We ran DFT (PBE) on In$_{2}$N$_{7}$Sc$_{5}$ in I4/mmm (-1.5% uniaxial strain along [001]) and found that its calculated direct gap E$_{g}$,dir is 0.259 eV.
When WSTe in P63mc is calculated with HSEsol, the calculated direct gap E$_{g}$,dir is 2.044 eV.
When ordered AlSe$_{0.5}$S$_{0.5}$ in R3m is calculated with r²SCAN+D3(BJ) (remark: doubtful: it includes the strain energy of another functional's geometry), the formation energy is -0.93 eV atom⁻¹.
We ran DFT (PBEsol) on CaZn3O4 in R3m (remark: doubtful: the cell is unstable against strain in DFT) and found that its elastic modulus C$_{11}$ is 170.2 GPa, its elastic modulus C$_{12}$ is 103.4 GPa, its elastic modulus C$_{13}$ is 80.54 GPa, its elastic modulus C$_{33}$ is 210.2 GPa and its elastic modulus C$_{44}$ is -20.86 GPa.
When cubic Br$_{3}$CsPb (+0.8% uniaxial strain along [111]) is calculated with DFT (PBEsol), the directionally averaged hole effective mass (harmonic mean) is 0.134 m_e, the E$_{strain}$ is 0.096 meV/atom and the uniaxial normal stress (compression negative) is 0.091 GPa. Measurements on unstrained Br3CsPb (Pnma) find a hole mass of 0.26 m_e (angle-resolved photoelectron spectroscopy).
When AuO$_{2}$ in R$\bar{3}$m is calculated with rev-vdW-DF2, the lowest zone-centre optic mode frequency (negative when imaginary) is 338.5 1/cm.
We ran HSE06@PBE on a sheet of Sb2Te3 and found that its calculated bandgap energy is 1.08 eV.
We ran DFT (PBEsol) on Bi$_{2}$FeO$_{6}$Sc in R3 (-1.2% biaxial strain in the (0001) plane) and found that its largest local magnetic moment (spin contribution) is 3.937 μB, its E$_{strain}$ is 3.687 meV/atom and its average in-plane stress (tensile positive) is -3.596 GPa.
When TiZr2Al in R-3m is calculated with r2SCAN meta-GGA, the net magnetic moment μ is 0.00 μB per atom.
We ran DFT-LDA on AlAuGa$_{2}$P$_{4}$ in Pm (remark: doubtful: it includes the strain energy of another functional's geometry) and found that its formation energy is -0.22 eV atom⁻¹.
When Mg2CdZnO4 in P4/mmm (at 6 GPa) is calculated with PET-MAD-S 1.6 (machine-learned potential), the lowest zone-centre optic mode frequency (negative when imaginary) is 121.1 1/cm.
When AgCo$_{4}$Cu$_{3}$ in I4/mmm (+1.6% uniaxial strain along [001]) is calculated with DFT (PBE), the net magnetic moment μ is 0.89 μB per atom.